Calculated properties

## triclinic ScAu3O6 (scandium gold oxide) (space group P-1), Zn replacing Au (site 1 of 3), substitution level 1/9
DFT-PBEsol results
energy of substitution: -1.5 eV

## tetragonal YCoSb2 (yttrium cobalt antimonide) (space group P4/nmm), (100) surface plane, 8.5 Å thick film
DFT-r2SCAN results
E_vac − EF: 4.0 eV

## orthorhombic K2Hf2Br5Cl (space group Amm2)
MACE-MPA-0 (machine-learned potential) results
remark: doubtful: the cell and its end members may not have kept one structure
mixing energy relative to KHfCl3 and KHfBr3 in the P63/mmc structure: -5.875 meV per atom

## orthorhombic FrAuSe (francium gold selenide) (space group Cmcm)
DFT-r2SCAN results
formation enthalpy: -0.9 eV/atom

## orthorhombic UCoGe (uranium cobalt germanide) (space group Pnma)
rVV10 results
magnetic moment per atom: 0.4 μ_B/atom
measured: saturation moment per atom = 0.02333 μB (orthorhombic TiNiSi-type, 2 K, magnetization)

## orthorhombic Ti3CrN4 (titanium chromium nitride) (space group Cmmm)
PBEsol+DMFT results
highest long-lived on-site d-electron moment in the paramagnetic (PM) phase: 1.473 Bohr magnetons
instantaneous d-shell moment (maximum over sites): 2.224 Bohr magnetons
quasiparticle mass enhancement: 2.673

## monoclinic In3BiTe (indium bismuth telluride) (space group P2_1/m)
DFT-PBEsol results
remark: without LO-TO splitting
highest phonon wavenumber at q = 0 (without LO–TO splitting): 128 cm^-1

## orthorhombic Ta-Ag-Au compound Ta6AgAu3 (space group Amm2)
DFT-PBEsol results
remark: doubtful: it relaxed to a cell whose proportions differ from the given one's by over 8%
cell volume per atom: 17 Å³ per atom

## tetragonal Rb2CdCl2Br2 (space group I4/mmm), Te replacing Br, substitution level 1/10
DFT-HSE06 results
calculated width of the largest electronic gap close to EF: 1.445 eV
calculated E_LUMO − E_HOMO: 1.298 eV
M_tot per cell: 1 Bohr magnetons
maximum spin magnetic moment on a single atom: 0.591 Bohr magnetons

## orthorhombic Ca-Pt-Al compound CaPtAl4 (space group Cmcm)
r2SCAN+SOC results
cell volume per atom: 19 Å³ per atom

## Ca2CoPt3Si4 (space group P-4m2), neutral Si vacancy (site 1 of 3), 30-atom cell, from the pure elements
MACE-MPA-0 (machine-learned potential) results
ΔEf: 1.0 eV

## LaMn3Ge2 (space group P63/mmc), (10-10) surface, 3.5 Å film
DFT-HSE06 results
remark: doubtful: it includes the strain energy of another functional's geometry
specific surface energy: 0.7 J/m^2